First-principles data

Cu2MgCl4 in Ama2, #40 was studied in PET-OMat-S+D3(BJ) (machine-learned potential), where its volume equals 21 Å³/atom.

Within HSE06, HfAgSi2 in P4/nmm is found to have a volume of 17 Å³/atom.

As measured, MnTe2 (Pa-3) has a volume of 27.89 Å³/atom (diffraction). MnTe2 in R-3m, #166 was studied in rev-vdW-DF2, where its volume equals 25 Å³/atom.

KGdO2 in R-3m, #166 was studied in PBEsol, where its volume equals 16 Å³/atom.

Within r2SCAN, Cs2HfI3Cl3 in Fmm2 (remark: doubtful: two programs disagree under PBEsol) is found to have a volume of 40 Å³/atom.

ZrSnS2Se2 in P3m1 (-2.4% biaxial strain in the (0001) plane) was studied in r2SCAN+D3(BJ), where its volume equals 23 Å³/atom.

Within r2SCAN+D3(BJ), InGa2TeSe2 in P3m1 (at 1 GPa) is found to have a volume of 27 Å³/atom.

Within PET-OMAD-S (machine-learned potential), ordered Hf0.5Zr0.5In0.5Al0.5 in P4mm, #99 is found to have a volume of 20 Å³/atom.

Within r2SCAN+D4, AgAl3Bi2Se2 in P-4m2, #115 is found to have a volume of 28 Å³/atom.

H3Se2 in P1, #1 (at 3 GPa) was studied in HSE06+D3, where its volume equals 14 Å³/atom.

Within LDA, CoSCl in C2/m is found to have a volume of 16 Å³/atom.

Within PET-OMat-S (machine-learned potential), Co2Pd2Si in Cmmm is found to have a volume of 14 Å³/atom.

Within rVV10, C18H10Te4 in P-1, #2 is found to have a volume of 13 Å³/atom.

Mn2Ni2PdCu in I4mm was studied in r2SCAN, where its volume equals 13 Å³/atom.

Zr2PtIr3Si4 in P-4m2, #115 was studied in r2SCAN, where its volume equals 16 Å³/atom.

Within CHGNet 0.3.0 (machine-learned potential), CrNi5C2N2 in Cm, #8 (at 6 GPa) is found to have a volume of 9 Å³/atom.

KGaSnS4 in I-4, #82 was studied in HSE06, where its volume equals 29 Å³/atom.

Experiment gives Cl (Cmce) at ambient pressure a volume of 29.05 Å³/atom (diffraction). Cl in Pbca (at 8 GPa) was studied in r2SCAN+rVV10, where its volume equals 20 Å³/atom.

ordered Ba2.5Sr0.5Ti2O7 in Amm2, #38 was studied in rigid-ion Morse (force field), where its volume equals 14 Å³/atom.

When VCoSi (Pnma) is measured, the volume is 12.23 Å³/atom (293 K, diffraction). VCoSi in F-43m was studied in SevenNet-l3i5 (machine-learned potential), where its volume equals 13 Å³/atom.

SrAg2Te2 in C2/c, #15 was studied in r2SCAN, where its volume equals 31 Å³/atom.

As measured, unstrained CdO (Fm-3m) has a volume of 12.95 Å³/atom (diffraction). rock-salt CdO (-0.8% biaxial strain in the (001) plane) was studied in PET-OMat-S (machine-learned potential), where its volume equals 14 Å³/atom.

Within HSE06, TiNiSi2 in Cmcm is found to have a volume of 13 Å³/atom.

Co7Al in Fm-3m (+1.5% biaxial strain in the (001) plane) was studied in AM05, where its volume equals 11 Å³/atom.

Within MS2, ScCsSe2O8 in P-3m1, #164 is found to have a volume of 19 Å³/atom.

Rb2AgBiBr6 in Fm-3m, #225 (+2% uniaxial strain along [111]) was studied in r2SCAN, where its volume equals 36 Å³/atom.

ordered LiIn0.5Al0.5Se0.75S1.25 in P1, #1 was studied in PET-MAD-S 1.6+D3(BJ) (machine-learned potential), where its volume equals 22 Å³/atom.

Within PET-OMat-S (machine-learned potential), ordered Ba0.5Sr0.5MgIn3 in C222, #21 is found to have a volume of 30 Å³/atom.

Ca2MgRhO6 in R-3, #148 was studied in r2SCAN (remark: not the ground state), where its volume equals 11 Å³/atom.

Measurements on Li2S (Fm-3m) find a volume of 15.62 Å³/atom (diffraction). cubic Li2S was studied in PBEsol+D3(BJ), where its volume equals 15 Å³/atom.

Within PBEsol, MnAu5 in Pmmn (-2.4% biaxial strain in the (100) plane) is found to have a volume of 16 Å³/atom.

Experiment gives LaTaO4 (Cmc21) a volume of 13.72 Å³/atom (diffraction). Within rSCAN, LaTaO4 in I4_1/amd, #141 is found to have a volume of 16 Å³/atom.